Simulation summary

With DFT (r2SCAN), we obtain for Ga3MgCa (#119) a volume of 20.6 Å3/atom. Calculations on NbCuO3F (#2) with r2SCAN+rVV10 yield a volume of 12.2 Å3/atom. Experiment gives it a volume of 12.44 Å³/atom (diffraction).